Compound, Symmetry, System, experiment, Theory, Remark, Work function [eV]
TiSi, -, "slab model of the (001) surface, ~10 Å thick", -, DFT (PBEsol), -, 4.14
orthorhombic PtAuSn₈(100), C222, 12.9 Å thick, -, DFT (r2SCAN), "doubtful: the cells may differ in a second way, such as a distortion that only some of them made, so their differences needn't come from the stated change", 4.30
B2 RhAl(110), Pm3̄m, 12.7 Å thick, -, DFT (PBEsol), -, 4.83
tetragonal Fe₂SSe, P4mm, "2D sheet, 2L", -, DFT (LDA), doubtful, 4.18
Td-WTe₂, -, "2D sheet, 2L", "WTe2 (Pmn21): work function = 4.9 eV ((001) face, laser ARPES)", r2SCAN+rVV10, -, 4.64
RuRhGa2, Fm-3m, "(110) surface, 6.3 Å film", -, DFT (PBE), -, 4.52
trigonal Cu₂Al₃(0001), P3̄m1, 15.0 Å thick, -, DFT (PBEsol), -, 4.32
rock-salt NbC, Fm-3m, "(110) surface, 11.0 Å film", NbC (Fm-3m): work function = 3.8 eV, DFT (PBE), -, 3.85
L12 ScAl₃(111), -, 11.8 Å thick, -, DFT (LDA), -, 4.48
Bi₂InSbS₂Te₄, -, "Mg_Bi defect (site 2 of 2) in a sheet, 1/4 substitution", -, DFT (PBE), doubtful, 5.57
Ag, -, "(0001) film, about 14 Å thick, with Cu for the outermost Ag", -, vdW-DF-C09, -, 4.32
tetragonal NaBi(110), P4/mmm, 12.0 Å thick, -, DFT (PBEsol), -, 3.58
bcc Nb(001), -, 4.9 Å thick, "work function = 4.02 eV (bcc, single crystal, (001) face)", DFT (PBE), -, 3.65
Ta5NbN6, P-62m, "(10-10) surface, 4.5 Å film", -, rev-vdW-DF2, -, 4.83
Zn₂AsBr, -, "S_As defect in a sheet, 1/9 substitution", -, DFT (LDA), doubtful, 3.39
β-MoB, Cmcm, "(001) surface, 9.2 Å film", -, DFT (r2SCAN), -, 4.26